Formula; Symmetry; Case; experiment; Theory; Remark; Result
BaCaSn2O6; P4/mmm, no. 123; -; -; DFT (PBE); -; bulk modulus B 140 GPa
Ga5AlN6; Cm, no. 8; -; -; GFN1-xTB (tight binding); -; bulk modulus B 98 GPa
K4CaCo3F12; P-1; -; -; PBE+U; -; net magnetization 0.45 μ_B/atom
Pt3Fe; P4/mmm, no. 123; +1.6% axial strain along [100] at fixed cross-section; -; PET-OMat-S (machine-learned potential); -; "strain energy 3.220 meV atom⁻¹; applied uniaxial stress (σ > 0 for tension) 4.303 GPa"
chalcopyrite CuInSe2; -; -; formation enthalpy = -200 kJ/mol; DFT (PBEsol); doubtful: it includes the strain energy of another functional's geometry; E_form -0.36 eV atom⁻¹
SnZnS2; R3m, no. 160; ε_biax = -1.2% in the (0001) plane; -; rev-vdW-DF2; doubtful; "cell parameter along the c axis 23.50 Å; out-of-plane strain normal to (0001) 1.116 %"
Cd2OTe; P3m1, no. 156; pressure: 4 GPa; -; DFT-LDA; -; theoretical E_gap 0.00 eV
Tl3Mg; P63/mmc, no. 194; -1.5% uniaxial strain parallel to [11-20]; -; r2SCAN meta-GGA; doubtful; average DOS within approximately ±0.2 eV of the Fermi level 0.433 states/eV per atom
α-PbO2-type GeO2; -; -; GeO2 (P42/mnm): volume = 9.26 Å³/atom (diffraction); DFT (PBEsol); -; mean atomic volume 9.2 Å³/atom
AuNi3Sn4; P2/m, no. 10; -; -; RPBE; -; E_form -0.20 eV atom⁻¹
NaLiAsPN4; I-4, no. 82; +0.75% uniaxial strain parallel to [001]; -; DFT (PBEsol); -; mean atomic volume 11.0 Å³/atom
HfCoB2; I-4m2, no. 119; -; -; SevenNet-l3i5 (machine-learned potential); doubtful: it relaxed to a cell whose proportions differ from the given one's by over 8%; E_form -0.48 eV atom⁻¹